## Na5Mn6Pd12O36 (Cm)
r²SCAN+U results
volume: 13 Å³ per atom

## aluminium fluoride (Cmmm, orthorhombic)
DFT-HSE06 results
volume: 12 Å³ per atom
measured: AlF3 (R-3c): volume = 10.90 Å³/atom (diffraction)

## cesium copper trichloride (R-3, rhombohedral)
r²SCAN+rVV10 results
computed least direct gap: 1.22 eV
measured: CsCuCl3 (hexagonal, P6122): optical gap = 2.2 eV (film, 298 K, direct, UV-Vis Tauc plot)

## potassium hexafluoronickelate(III) (P21/c, monoclinic)
r²SCAN+U results
remark: the magnetic order is undecided
magnetic moment: 0.1 μB per atom

## Hg7Ga11Ge7P25 (P1), gap: HSE06, wavelength: 827, thickness: 500
DFT-r2SCAN results
computed Kane energy of the transition across the least direct gap: 2.72 eV

## V3BC (C2/m, monoclinic)
DFT-r2SCAN results
shear modulus: 175 GPa
Young's modulus: 429 GPa

## β-calcium nitride
r²SCANh results
formation energy: -0.9 eV per atom
measured: Ca3N2 (Ia-3): formation enthalpy = -105 kcal/mol (298 K)

## RhGe3BAs4 (P1)
DFT-HSE06 results
computed band gap: 1.2 eV

## LiMnTe2 (Pna21, orthorhombic)
DFT-r2SCAN results
formation energy: -0.6 eV per atom

## ScTi2Co4Sn (I4/mmm, tetragonal)
DFT-r2SCAN results
computed band gap: 0.0 eV

## CsAuF2 (I4/mcm)
DFT-HSE06 results
computed band gap: 3.8 eV

## LiAlSnSe4 (I-4)
r²SCAN+rVV10 results
density: 4.26 g/cm³
energy above competing phases: 29 meV/atom
cohesive energy: 3.68 eV/atom

## RbMoTeF5 (P-1, triclinic), transition: Néel
r²SCAN+U fit to orders, Monte Carlo results
Néel temperature by the fit to orders: 23 K

## ordered Hf0.5Zr0.5Re2 (P-3m1, trigonal)
DFT-r2SCAN results
volume: 17 Å³ per atom

## Na2O2 (Immm)
DFT-r2SCAN results
magnetic moment: 0.0 μB per atom

## spinel ZnCr2S4 (Fd-3m)
DFT-r2SCAN results
volume: 18 Å³ per atom
measured: volume = 17.72 Å³/atom (diffraction)

## CdAlPS (Pmm2, orthorhombic)
r²SCANh results
formation energy: -0.8 eV per atom

## MnVO3-I
DFT-r2SCAN results
volume: 10 Å³ per atom

## NiFe3O6 (Cm, monoclinic)
r²SCAN+U results
volume: 11 Å³ per atom

## lead tetrafluoride (I4122, tetragonal)
DFT-PBE results
density: 2.95 g/cm³
energy above competing phases: 26 meV/atom
cohesive energy: 3.32 eV/atom
measured: PbF4 (I4/mmm): density = 6.7 g/cm³, cohesive energy = 3.02 eV per atom (heats of formation)

## BaMn7O12 (Pm, monoclinic)
DFT-r2SCAN results
largest atomic moment: 4.08 μB
magnetisation: 0.05 T
lead of parallel spins over the best other order: -56 meV per magnetic atom

## MnFeIrO4 (Imma, orthorhombic)
DFT-r2SCAN results
density: 7.76 g/cm³
energy above competing phases: 167 meV/atom
cohesive energy: 5.17 eV/atom
states at Fermi level: 0.04 per eV per atom

## Sc2Ta2B5C (R-3m, rhombohedral)
the learned potential PET-MAD, at its own relaxed structure and not DFT's results
volume in a learned potential, at its own relaxed structure: 10.51 Å³ per atom
formation energy in a learned potential, at its own relaxed structures: -0.867 eV per atom
energy above rivals in a learned potential, at its own relaxed structures: 47 meV per atom

## YCrO4 (I41/a)
DFT-HSE06 results
computed band gap: 1.9 eV

## YOI (P4/nmm)
HSE06+D3 results
magnetic moment: 0.0 μB per atom

## Mg2CrN3 (Cmc21, orthorhombic)
DFT-r2SCAN results
density: 3.37 g/cm³
cohesive energy: 4.40 eV/atom

## Ca3InAs3 (Pnma, orthorhombic)
r²SCAN+rVV10 results
magnetic moment: 0.0 μB per atom

## YPd2Al3 (P6/mmm, hexagonal)
DFT-r2SCAN results
density: 6.08 g/cm³
energy above competing phases: -35 meV/atom
cohesive energy: 4.76 eV/atom
states at Fermi level: 0.38 per eV per atom

## BaSrI3 (Cmc21)
r²SCAN+rVV10 results
density: 4.81 g/cm³
energy above competing phases: 28 meV/atom
cohesive energy: 3.52 eV/atom

## NaFeS2 (P1)
r²SCAN+rVV10 results
density: 2.67 g/cm³
energy above competing phases: 83 meV/atom
cohesive energy: 3.88 eV/atom

## MnFe2TiO6 (R3)
r²SCAN+U results
computed band gap: 1.6 eV

## GdTaN2 (P63/mmc, hexagonal)
DFT-PBE results
bulk modulus: 237 GPa